WCu (P4/mmm, No. 123) | PBEsol (remark: without LO-TO splitting) | maximum zone-center phonon frequency (no LO-TO splitting) 246 cm-1
CuIn$_{4}$AuSn$_{4}$ (C2, No. 5) | PET-OMat-S (machine-learned potential) (remark: without LO-TO splitting) | maximum zone-center phonon frequency (no LO-TO splitting) 153 cm-1
RuNiCu (I4mm, No. 107) | MACE-MPA-0 (machine-learned potential) (remark: without LO-TO splitting) | maximum zone-center phonon frequency (no LO-TO splitting) 216 cm-1
gallium arsenide (GaAs) (P6$_{3}$mc, No. 186), lattice parameters set to GaP values | PBE (remark: without LO-TO splitting) | maximum zone-center phonon frequency (no LO-TO splitting) 301 cm-1; vs experiment: GaAs (P63mc): highest zone-centre phonon 267 cm⁻¹ (nanostructure, Raman scattering at room temperature)
MgSn$_{5}$O$_{6}$ (P4mm, No. 99) | MACE-MPA-0+D3(BJ) (machine-learned potential) (remark: without LO-TO splitting) | maximum zone-center phonon frequency (no LO-TO splitting) 621 cm-1
alpha-lithium aluminate (R-3m, No. 166), external pressure of 6 GPa | PBE (remark: without LO-TO splitting) | maximum zone-center phonon frequency (no LO-TO splitting) 720 cm-1
TaNbW$_{2}$ (F-43m, No. 216), external pressure of 12 GPa | PBE (remark: without LO-TO splitting) | maximum zone-center phonon frequency (no LO-TO splitting) 248 cm-1
HfNiSi (F-43m), at 16 GPa | PBEsol (remark: without LO-TO splitting) | maximum zone-center phonon frequency (no LO-TO splitting) 354 cm-1
sinoite (disilicon dinitride oxide), -1% uniaxial deformation along [100] | LDA (remark: without LO-TO splitting) | maximum zone-center phonon frequency (no LO-TO splitting) 1091 cm-1
Cu$_{2}$InAlO$_{4}$ (P-3m1, No. 164), lattice parameters set to Cu$_{2}$GaAlO$_{4}$ values | r2SCAN (remark: without LO-TO splitting) | maximum zone-center phonon frequency (no LO-TO splitting) 877 cm-1
GaAlSe$_{3}$ (R3c, No. 161) | PBE (remark: without LO-TO splitting) | maximum zone-center phonon frequency (no LO-TO splitting) 296 cm-1
Ge$_{2}$HfTiO$_{6}$ (Pmm2, No. 25) | PBE (remark: without LO-TO splitting) | maximum zone-center phonon frequency (no LO-TO splitting) 808 cm-1
Sc$_{2}$GeSiO$_{7}$ (Cm, No. 8) | r2SCAN (remark: without LO-TO splitting) | maximum zone-center phonon frequency (no LO-TO splitting) 1105 cm-1
KTlO$_{2}$ (Fd-3m, No. 227) | PET-OMat-S (machine-learned potential) (remark: without LO-TO splitting) | maximum zone-center phonon frequency (no LO-TO splitting) 682 cm-1
ZrMoS$_{4}$ (P-6m2, No. 187) | PBE+D3(BJ) (remark: without LO-TO splitting) | maximum zone-center phonon frequency (no LO-TO splitting) 426 cm-1
Al2PAs (Pm) | GFN1-xTB (tight binding) (remark: without LO-TO splitting) | maximum zone-center phonon frequency (no LO-TO splitting) 411 cm-1
LaTiAl$_{2}$O$_{6}$ (P4/nbm, No. 125) | MACE-MPA-0 (machine-learned potential) (remark: without LO-TO splitting) | maximum zone-center phonon frequency (no LO-TO splitting) 940 cm-1
ε-iron, ε$_{biax}$ = +2.25% in the (10-10) plane, all other strains zero | SevenNet-0 (machine-learned potential) (remark: without LO-TO splitting) | maximum zone-center phonon frequency (no LO-TO splitting) 145 cm-1
BaS3 (P-421m) | PBEsol (remark: without LO-TO splitting) | maximum zone-center phonon frequency (no LO-TO splitting) 456 cm-1
tantalum diselenide (TaSe$_{2}$), isolated sheet | MACE-MPA-0 (machine-learned potential) (remark: without LO-TO splitting) | maximum zone-center phonon frequency (no LO-TO splitting) 247 cm-1
MnCoAlSi (F-43m, No. 216), +1.5% uniaxial deformation along [111] | PBE (remark: without LO-TO splitting) | maximum zone-center phonon frequency (no LO-TO splitting) 367 cm-1
Ti$_{2}$TaWAl$_{8}$ (Imm2, No. 44) | PET-OMat-S (machine-learned potential) (remark: without LO-TO splitting) | maximum zone-center phonon frequency (no LO-TO splitting) 349 cm-1
GeSi$_{3}$O$_{8}$ (Cmmm, No. 65), -1.6% equibiaxial strain in (001) | PBEsol (remark: without LO-TO splitting) | maximum zone-center phonon frequency (no LO-TO splitting) 934 cm-1
CsCdI2Br (Pmmm), +2.4% uniaxial strain along [010], other dimensions held | LDA (remark: without LO-TO splitting) | maximum zone-center phonon frequency (no LO-TO splitting) 138 cm-1